PET-OMat-S (machine-learned potential) gives Rb₂SnBrI₃ in I4mm, tetragonal (remark: without LO-TO splitting) an ω_max(Γ) of 119 1/cm.
PET-OMAD-S (machine-learned potential) predicts that Ti5NbRu6 in Immm has a Voigt–Reuss–Hill shear modulus of 98.77 GPa, an E_VRH of 256.5 GPa, a Poisson's ratio (Voigt–Reuss–Hill average) of 0.298, a polycrystalline longitudinal sound velocity of 6.166 km s⁻¹, a shear sound speed (polycrystalline) of 3.305 km s⁻¹ and an elastic Debye temperature θD of 452.1 K.
DFT (LDA) predicts that SrO (strontia) in Pm3̄m, cubic (P = 10 GPa) has an average volume per atom of 13.0 Å^3/atom. In the lab, SrO (Fm-3m) at ambient pressure shows a volume of 17.01 Å³/atom (diffraction).
PET-MAD-S 1.6 (machine-learned potential) predicts that TiRh₄Zn₂Ge in P4/mmm, tetragonal (biaxial ε∥ = -1%, (001) plane) has an average volume per atom of 13.6 Å^3/atom.
DFT (r2SCAN) predicts that ZnSnGeO5 in C2/c has a mass per unit volume of 5.367 g/cm^3, an average nearest-neighbor distance ⟨dNN⟩ of 1.822 angstrom, a unit-cell edge length a of 7.640 angstrom, a length of lattice vector b of 8.367 angstrom, a c lattice constant of 7.481 angstrom and a lattice angle β of the conventional cell of 119.4 degrees.
hybrid DFT (HSE06) predicts that CdO (cadmium(II) oxide) in P6₃mc, hexagonal (P = 4 GPa) has a calculated direct band gap of 1.045 eV. In experiments on CdO (rocksalt, Fm-3m) at ambient pressure, the smallest direct gap is 2.35 eV (direct optical gap).
SevenNet-l3i5 (machine-learned potential) predicts that Co₄Ag₃ in I4/mmm, tetragonal has a heat of formation of 0.19 eV per atom.
r²SCAN+SOC gives A15 Nb₃Pt in Pm3̄n, cubic a calculated band gap Eg of 0.00 eV. In the lab, it shows a band gap of 0 eV (A15, a metal, no gap).